DFT results

In2GaSe2S in P3m1, shear strain of +1.2% between the [1-100] and [0001] directions; r2SCAN+D3(BJ); electron effective mass m* 0.14 m_e
Cs3MnO4 in I-42m; HSE; cell volume per atom 24.2 Å³ per atom
MnSe in P-3m1, (0001)-plane biaxial strain: -1%; r2SCAN+rVV10; unit-cell parameter a 4.173 Å; lattice parameter c 6.392 Å; density 4.613 g/cm^3; nearest-neighbor distance averaged over all atoms 2.524 Å; shortest Mn–neighbor distance in the first coordination shell 2.524 Å; longest Mn–X distance (X = first-shell neighbor) 2.998 Å; vs experimental value: MnSe (P-3m1): a = 4.3 Å (film, 1 layer, low-temperature STM); unstrained MnSe (Fm-3m): density 5.45 g/cm³
KLiTlAs in R3m; r²SCAN; enthalpy of formation -0.53 eV atom⁻¹
Rh6PdCu in C2; HSE; computed band gap E_g 0.00 eV
Cs4Li2PBi in Amm2; HSE; cell volume per atom 40.6 Å³ per atom
FePt3 in I4/mmm; GGA-PBEsol; net magnetic moment μ 0.94 μB/atom; vs experimental value: Fe0.25Pt0.75 (alloy, Fm-3m): saturation moment per atom 0.94 μB (4.2 K, magnetization)
ordered In0.5Ga0.5Sb in R-3m; SevenNet-l3i5 (machine-learned potential); compression modulus 49 GPa
FeCo3Si2 in C2/m, at 10 gigapascals; GGA-PBEsol; electronic density of states near the Fermi level (within about 0.2 eV) 0.837 states/eV per atom; DOS spin polarization near E_F -40.02 %; maximum local spin moment 2.259 Bohr magnetons
PbZnTe2 in P3m1; GGA-PBEsol; electron effective mass m* 0.46 m_e
3R-TaS2, uniaxial [1-100] strain of +1%, laterally clamped; r2SCAN+D3(BJ); electronic density of states near the Fermi level (within about 0.2 eV) 0.759 states/eV per atom; Fermi velocity averaged over the Fermi surface 2.648 10⁵ m/s; strain energy 1.221 meV per atom; uniaxial tensile stress (negative in compression) 2.067 GPa
WAu5 in P-62m; AM05; computed band gap E_g 0.00 eV